## monoclinic C2As2F12N2Te4 (space group P2_1/c, #14)
r²SCAN+D3(BJ) results
a-axis length: 6.631 Å
b-axis length: 10.41 Å
cell parameter along the c axis: 12.88 Å
ρ: 3.848 g/cc
mean nearest-neighbor separation: 1.803 Å
cell angle beta (conventional cell): 114.2 °

## rhombohedral W-Cu compound W6Cu7 (space group R-3m, #166)
DFT (r2SCAN) results
a-axis length: 4.799 Å
cell parameter along the c axis: 25.86 Å
ρ: 14.95 g/cc
mean nearest-neighbor separation: 2.485 Å
shortest W–neighbor distance in the first coordination shell: 2.429 Å
largest W–ligand distance in the first coordination shell: 3.027 Å

## rhombohedral zirconium titanium ruthenium nitride Zr2Ti2Ru3N7 (space group R3m, #160), -1.5% biaxial strain in the (0001) plane
DFT (r2SCAN) results
a-axis length: 3.139 Å
cell parameter along the c axis: 50.31 Å
ρ: 7.884 g/cc
mean nearest-neighbor separation: 2.100 Å
shortest Ti–neighbor distance in the first coordination shell: 2.008 Å
largest Ti–ligand distance in the first coordination shell: 2.282 Å

## tetragonal sodium gallium iodide Na3GaI4 (space group I4/mmm, #139), +3% uniaxial strain along [110]
hybrid DFT (HSE06) results
a-axis length: 6.596 Å
cell parameter along the c axis: 13.04 Å
ρ: 3.787 g/cc
mean nearest-neighbor separation: 3.243 Å
shortest Na–neighbor distance in the first coordination shell: 3.202 Å
largest Na–ligand distance in the first coordination shell: 3.298 Å

## monoclinic lanthanum palladium platinum silicide La4PdPt3Si4 (space group C2, #5)
DFT (r2SCAN) results
a-axis length: 6.046 Å
b-axis length: 14.63 Å
cell parameter along the c axis: 6.042 Å
ρ: 8.451 g/cc
mean nearest-neighbor separation: 2.694 Å
cell angle beta (conventional cell): 90.48 °

## monoclinic AgTe2O5 (space group C2/c, #15), -0.8% biaxial strain in the (001) plane
r²SCAN+D3(BJ) results
a-axis length: 12.45 Å
b-axis length: 5.289 Å
cell parameter along the c axis: 7.879 Å
ρ: 6.221 g/cc
mean nearest-neighbor separation: 1.921 Å
shortest O–neighbor distance in the first coordination shell: 1.866 Å

## monoclinic magnesium nickel oxide MgNi2O3 (space group C2/m, #12)
DFT (r2SCAN) results
a-axis length: 5.134 Å
b-axis length: 8.891 Å
cell parameter along the c axis: 5.108 Å
ρ: 5.735 g/cc
mean nearest-neighbor separation: 2.086 Å
cell angle beta (conventional cell): 109.6 °

## 4BS (Pb5SO8), +1% biaxial strain in the (001) plane
DFT (PBEsol) results
a-axis length: 7.418 Å
b-axis length: 11.78 Å
cell parameter along the c axis: 11.47 Å
ρ: 7.925 g/cc
mean nearest-neighbor separation: 1.982 Å
shortest S–neighbor distance in the first coordination shell: 1.491 Å
experiment: Pb5SO8 (P21/c): a = 7.297, b = 11.698, c = 11.498 Å (diffraction, on the paper's own axes); unstrained Pb5SO8 (monoclinic, P21/c): density = 8.095 g/cm³ (calculated from X-ray cell)

## trigonal Al6In2As7Sb (space group P3m1, #156)
DFT (r2SCAN) results
a-axis length: 4.111 Å
cell parameter along the c axis: 27.26 Å
ρ: 4.320 g/cc
mean nearest-neighbor separation: 2.508 Å

## triclinic Ba-Cu-Au-Zn compound Ba8Cu3Au3Zn2 (space group P1, #1)
DFT (r2SCAN) results
a-axis length: 6.588 Å
b-axis length: 6.588 Å
cell parameter along the c axis: 13.38 Å
ρ: 6.125 g/cc
mean nearest-neighbor separation: 2.964 Å

## delafossite PdCoO2 (space group R-3m), -2% uniaxial strain along [0001]
DFT (r2SCAN) results
a-axis length: 2.843 Å
cell parameter along the c axis: 17.40 Å
ρ: 8.072 g/cc
mean nearest-neighbor separation: 1.908 Å
shortest Pd–neighbor distance in the first coordination shell: 1.969 Å
largest Pd–ligand distance in the first coordination shell: 1.969 Å
experiment: unstrained PdCoO2 (3R delafossite, R-3m): a = 2.83, c = 17.745 Å (powder X-ray diffraction)

## monoclinic strontium zirconium bismuth oxide Sr2ZrBiO6 (space group P2_1/c, #14)
DFT (PBEsol) results
a-axis length: 5.847 Å
b-axis length: 5.982 Å
cell parameter along the c axis: 10.17 Å
ρ: 6.514 g/cc
mean nearest-neighbor separation: 2.185 Å
cell angle beta (conventional cell): 125.0 °

## Ta4Pt5Pd (space group P4/mmm)
DFT (r2SCAN) results
a-axis length: 2.809 Å
cell parameter along the c axis: 20.23 Å
ρ: 18.78 g/cc
mean nearest-neighbor separation: 2.793 Å
shortest Pd–neighbor distance in the first coordination shell: 2.809 Å
largest Pd–ligand distance in the first coordination shell: 2.854 Å

## trigonal ZrP2O6F2 (space group P-3m1, #164)
r²SCAN+D3(BJ) results
a-axis length: 5.460 Å
ρ: 3.241 g/cc
mean nearest-neighbor separation: 1.564 Å

## orthorhombic magnesium platinum boride Mg2Pt4B (space group Cmmm, #65)
DFT (r2SCAN) results
a-axis length: 4.171 Å
b-axis length: 11.90 Å
cell parameter along the c axis: 4.210 Å
ρ: 13.35 g/cc
mean nearest-neighbor separation: 2.298 Å
shortest B–neighbor distance in the first coordination shell: 2.086 Å

## monoclinic MnSb4Se7 (space group C2/m, #12), spins parallel
DFT (PBEsol) results
a-axis length: 13.08 Å
b-axis length: 3.991 Å
cell parameter along the c axis: 12.09 Å
ρ: 5.968 g/cc
mean nearest-neighbor separation: 2.689 Å